DFT results

| crystal | space group | case | theory | cell volume per atom [Å^3/atom] | experimental value |
|---|---|---|---|---|---|
| TiSi4C5 | R3m | +2% biaxial strain in the (0001) plane | PBEsol | 11 | - |
| BaAl2ZrO6 | P4/mmm | - | rigid-ion Morse (force field) | 11 | - |
| FeB-type manganese monoboride | Pnma | +3% biaxial strain in the (001) plane | SevenNet-0 (machine-learned potential) | 9 | unstrained MnB (Pnma): volume 8.58 Å³/atom (diffraction) |
| Ti4CN3 | C2/m | - | MACE-MPA-0 (machine-learned potential) | 10 | - |
| Zr2Ga | I4/mcm | - | PBE | 20 | volume 20.39 Å³/atom (diffraction) |
| Ni4HCl | P2/m | - | PET-OMat-S (machine-learned potential) | 12 | - |
| HfMoS4 | Pm | - | PBE+D3(BJ) | 19 | - |
| ordered Zn0.25Hg0.75Se | P-43m | - | PET-OMat-S (machine-learned potential) | 29 | - |
| La3Tl | Pm-3m | - | r2SCAN+D3(BJ) | 32 | volume 33.75 Å³/atom (diffraction) |
| Pt7Ni | P2/m | -2% biaxial strain in the (001) plane | PBEsol | 14 | - |
| In4Ga3PAs6 | R3m | - | PBE | 27 | - |
| magnesium germanium nitride (MgGeN2) | P3m1 | +1.6% uniaxial strain along [0001] | PBE+D3 | 12 | - |
| MgCdZn4O6 | P2/m | +0.8% biaxial strain in the (001) plane | PBEsol | 10 | - |
| LiBiTi2O6 | Pmm2 | +1.2% uniaxial strain along [100] | PBE | 14 | - |
| Sr2PtO2S2 | Imm2 | -1% uniaxial strain along [001] | MACE-MPA-0 (machine-learned potential) | 20 | - |
| HfV4C3 | P63/mmc | -1% uniaxial strain along [0001] | r2SCAN | 11 | - |
| Bi2O2Se | I4/mmm | -0.75% uniaxial strain along [001] | PBEsol | 19 | unstrained Bi2O2Se (I4/mmm): volume 18.49 Å³/atom (diffraction) |
| CuAc4HgGe2 | R-3m | - | r2SCAN | 30 | - |
| LiPt2Sn | Fm-3m | - | r2SCAN+rVV10 | 15 | - |
| HfPtS4 | P2/m | +1.5% uniaxial strain along [100] | PBE+D3(BJ) | 20 | - |
| In4Te2SeS | P3m1 | +0.75% biaxial strain in the (0001) plane | PET-MAD-S 1.6+D3(BJ) (machine-learned potential) | 32 | - |
| β-tin | I41/amd | -0.5% biaxial strain in the (110) plane | PBEsol | 27 | unstrained Sn (I41/amd): volume 27.06 Å³/atom (298 K, diffraction) |
| Pb2HgSn2Te5 | P4mm | at 4 GPa | PBEsol | 28 | - |
| Ge4SnSiN8 | R3m | +1% biaxial strain in the (0001) plane | PBEsol | 10 | - |
| Y3AlO6 | Cm | - | MACE-MPA-0 (machine-learned potential) | 15 | - |
| simple cubic antimony | - | started as Pm-3m | vdW-DF | 32 | volume 31.55 Å³/atom (diffraction) |
| ordered Ge0.5Si0.5O2 | C2 | -1.5% uniaxial strain along [100] | PET-MAD-S 1.6 (machine-learned potential) | 15 | - |
| hcp copper | P63/mmc | +3% uniaxial strain along [11-20] | MACE-MPA-0 (machine-learned potential) | 12 | unstrained Cu (Fm-3m): volume 11.83 Å³/atom (diffraction) |
| AlB2 | P6/mmm | - | LDA | 8 | - |
| HfZrN2O | Cm | - | PBEsol | 12 | - |
| Y3Ir2Ga2Sb2 | C2/m | - | PBEsol | 20 | - |
| Al4SbPAs2 | Pm | -1% biaxial strain in the (001) plane | PBEsol | 23 | - |